| crystal | space group | functional | cell volume per atom [Å^3/atom] | experiment |
|---|---|---|---|---|
| U3Rh4Ge4 | #217 | r²SCAN | 20 | - |
| LaMnSb2 | P4/nmm | r2SCAN+rVV10 | 26 | - |
| iron(II) niobate (FeNb2O6) | #136 | r²SCAN | 12 | FeNb2O6 (Pbcn): volume 11.47 Å³/atom (diffraction) |
| GdCuGe | #187 | r²SCAN | 20 | - |
| MnIn2SnP4 | I-4 | r²SCAN | 25 | - |
| Si2H6ClF | Pc | r2SCAN+rVV10 | 14 | - |
| V3HBr5 | #63 | r2SCAN+U+rVV10 | 24 | - |
| aluminum iodide (AlI3) | #12 | r2SCAN+D4 | 42 | AlI3 (P21/c): volume 41.17 Å³/atom (diffraction) |
| layered perovskite BaSmCo2O5 | #123 | r2SCAN+U | 13 | - |
| La2MnVO6 | #14 | GGA-PBE | 12 | - |
| CsSbBr6 | R-3 | r²SCAN | 36 | - |
| ferric oxide (Fe2O3) | #8 | r2SCAN+U | 11 | Fe2O3 (R-3c): volume 10.04 Å³/atom (diffraction) |
| HfBe12 | #139 | r2SCAN+rVV10 | 9 | - |
| CsBiO2 | #57 | r2SCAN+rVV10 | 24 | - |
| B19 AuCd | Pmma | r²SCAN | 19 | volume 18.27 Å³/atom (diffraction) |
| Cd2TaO3(BO3) | Cmcm | r²SCAN | 12 | - |
| CsCr2Cl6 | #8 | r2SCAN+U | 31 | - |
| LiTlI4 | #5 | GGA-PBE | 67 | - |
| FePd2Se2 | #72 | r²SCAN | 17 | - |
| NpCoGa5 | #123 | r²SCAN | 17 | - |
| UVB4 | Cmmm | r²SCAN | 10 | - |
| Na2Fe3O6 | #12 | r2SCAN+U | 11 | - |
| orthorhombic cadmium stannate | - | GGA-PBE | 13 | volume 12.51 Å³/atom (diffraction) |
| lead sulfide (PbS) | #46 | GGA-PBE | 49 | PbS (Fm-3m): volume 25.91 Å³/atom (150 K, diffraction) |
| 2H-NbSe2 | P63/mmc | optB86b-vdW | 22 | volume 21.44 Å³/atom (diffraction) |
| Mn2Sc7S10 | #12 | r2SCAN+rVV10 | 18 | - |
| Na2ZnSiS4 | #31 | r2SCAN+rVV10 | 22 | - |
| NaV2O3 | P1 | r2SCAN+U | 10 | - |
| Li4OBr2 | #139 | GGA-PBE | 15 | - |
| Y8Rh3Si9 | #6 | r²SCAN | 20 | - |
| KAcS2 | #166 | HSE | 31 | - |
| Ta4HgSe2 | #139 | r2SCAN+rVV10 | 20 | - |